First-principles data

* wurtz-kesterite Li$_{2}$ZnSnSe$_{4}$: rVV10 calculated minimum direct band gap 1.27 eV [lab value: band gap 2.0 eV (powder, diffuse reflectance)]
* Ba2YCu3O7 (space group Pmmm): PBEsol, at 300 K with vibrations, on the crystal relaxed again in that atomic volume 13.2 A^3/atom [lab value: volume 13.30 Å³/atom (diffraction)]
* c-elemental silicon: r2SCAN+D3 (remark: of the electrons alone, at long wavelengths) refr. index 3.42, Δn 0.000 [lab value: refractive index 3.45 (diamond, 298 K)]
* schafarzikite (FeSb$_{2}$O$_{4}$): vdW-DF-cx length of lattice vector a 8.470 angstrom, c-axis lattice parameter 5.795 angstrom [lab value: a = 8.618, c = 5.923 Å (schafarzikite, synthetic)]
* orthorhombic silicon(IV) sulfide (space group Ibam, orthorhombic): LDA formation energy from the elements -0.65 eV per atom [lab value: formation enthalpy -250.6 kJ/mol (298 K)]
* hexagonal tungsten monocarbide (space group P$\bar{6}$m2, hexagonal): HSE06 length of lattice vector a 2.896 angstrom, c-axis lattice parameter 2.825 angstrom [lab value: a = 2.91 Å (hP2)]
* EuBiW$_{2}$O$_{9}$ (space group Pnma, orthorhombic), r2SCAN-optimized structure: HSE06 calculated electronic band gap 2.69 eV
* rutile-type manganous fluoride: SCAN bulk modulus K 103 GPa [lab value: bulk modulus 88.3 GPa (single crystal, Voigt-Reuss-Hill average of measured single-crystal constants)]
* CeRu4P12 (space group Im-3): PBEsol magnetic moment per atom 0.00 μB per atom
* NbCo$_{3}$ (space group P6$_{3}$mc, hexagonal): r2SCAN+D4 spin moment of niobium 0.30 Bohr magnetons, spin moment of cobalt 1.81 Bohr magnetons
* skutterudite PrRu4P12: MS2 atomic volume 15.4 A^3/atom
* SmCrO3 (space group Pnma): HSE06 (remark: 4f levels left out) calculated electronic band gap 4.41 eV
* cubic barium metastannate, r2SCAN-optimized structure: PBE0 calculated minimum direct band gap 3.66 eV [lab value: smallest direct gap 3.5 eV (cubic perovskite, approximate)]
* NaGe$_{3}$P$_{3}$ (space group Pmc2$_{1}$, orthorhombic), r2SCAN-optimized structure: DD-RSH-CAM with spin-orbit coupling calculated electronic band gap 1.95 eV [lab value: band gap 2.06 eV (powder, diffuse reflectance)]
* CsCl-type CsI (space group Pm-3m): PBE+D3 longitudinal elastic wave velocity 2.21 km/s, S-wave velocity V$_{S}$ 1.29 km/s, Debye temperature (Θ$_{D}$) 117 K [lab value: longitudinal speed of sound 2.225 km/s (CsCl type, 286 K, Hill average of single-crystal elastic constants, ultrasonic pulse), transverse speed of sound 1.276 km/s (CsCl type, 286 K, Hill average of single-crystal elastic constants, ultrasonic pulse), Debye temperature 115 K (from elastic constants)]
* calcium tantalum oxynitride (space group Pmc2$_{1}$, orthorhombic): vdW-DF3-opt2 length of lattice vector a 7.791 angstrom, b-axis lattice constant 5.546 angstrom, c-axis lattice parameter 5.666 angstrom
* La$_{5}$Ge$_{3}$ (space group P6$_{3}$/mcm, hexagonal): PBE atomic volume 30.6 A^3/atom
* half-Heusler TiPtSn: r2SCAN0 atomic volume 19.3 A^3/atom [lab value: volume 19.48 Å³/atom (diffraction)]
* γ-lithium aluminium oxide: PBEsol longitudinal elastic wave velocity 7.86 km/s, S-wave velocity V$_{S}$ 4.36 km/s, Debye temperature (Θ$_{D}$) 657 K [lab value: LiAlO2 (phase not stated): Debye temperature 676 K (calorimetric, low-temperature heat capacity)]
* zinc-blende AlAs (space group F-43m): LDA formation energy from the elements -0.47 eV per atom [lab value: formation enthalpy -116.3 kJ/mol (zincblende, 300 K)]
* magnesite (magnesium carbonate): r2SCAN formation energy from the elements -2.22 eV per atom [lab value: formation enthalpy -1095.8 kJ/mol, or -2.2714 eV/atom (magnesite, 298.15 K)]
* LiSrBO$_{3}$ (space group P2$_{1}$/c, monoclinic): BLYP length of lattice vector a 6.771 angstrom, b-axis lattice constant 6.704 angstrom, c-axis lattice parameter 7.986 angstrom, β 124.23 ° [lab value: a = 6.476, b = 6.684 Å (diffraction, on the paper's own axes)]
* zirconium dodecaboride (space group Fm$\bar{3}$m, cubic): BLYP formation energy from the elements -0.21 eV per atom
* Mg2Si (space group Fm-3m), on the r2SCAN structure: B3LYP calculated minimum direct band gap 3.00 eV [lab value: smallest direct gap 2.1 eV (fluorite, Γ15 to Γ1 transition, from optical spectra)]
* inverse Heusler Fe2CoSi (space group F-43m): rev-vdW-DF2 spin moment of iron 2.62 Bohr magnetons, spin moment of cobalt 1.04 Bohr magnetons
* BaHgSe2 (space group Pmc21): r2SCAN-L formation energy from the elements -1.29 eV per atom
* tetragonal yttrium(III) phosphate: HSEsol atomic volume 11.7 A^3/atom [lab value: volume 11.90 Å³/atom (diffraction)]
* α-NbO2 (space group I41/a): PET-OMATPES (a learned potential that was trained on r2SCAN), at its own relaxed structure and not DFT's atomic volume 12.1 A^3/atom [lab value: volume 11.72 Å³/atom (diffraction)]
* 1T-ZrSe2 (space group P-3m1): HSE06+D3 calculated minimum direct band gap 1.57 eV [lab value: smallest direct gap 1.61 eV]
* RbCu$_{2}$VS$_{4}$ (space group Ama2, orthorhombic), r2SCAN-optimized structure: LAK calculated electronic band gap 1.37 eV [lab value: band gap 1.45 eV (optical measurement)]
* nickelous oxide (space group Fm$\bar{3}$m, cubic): PET-OMat, harmonic, on a structure that the potential relaxed and DFT didn't (remark: without LO-TO splitting) ω$_{max}$(Γ) 329 cm-1 [lab value: highest zone-centre phonon 399 cm⁻¹ (at room temperature, by infrared reflectivity, on a single crystal)]
* barium nickel tetrafluoride (space group Cmc2$_{1}$, orthorhombic): r2SCAN+U length of lattice vector a 4.171 angstrom, b-axis lattice constant 14.468 angstrom, c-axis lattice parameter 5.801 angstrom [lab value: a = 4.14 Å (on the paper's own axes)]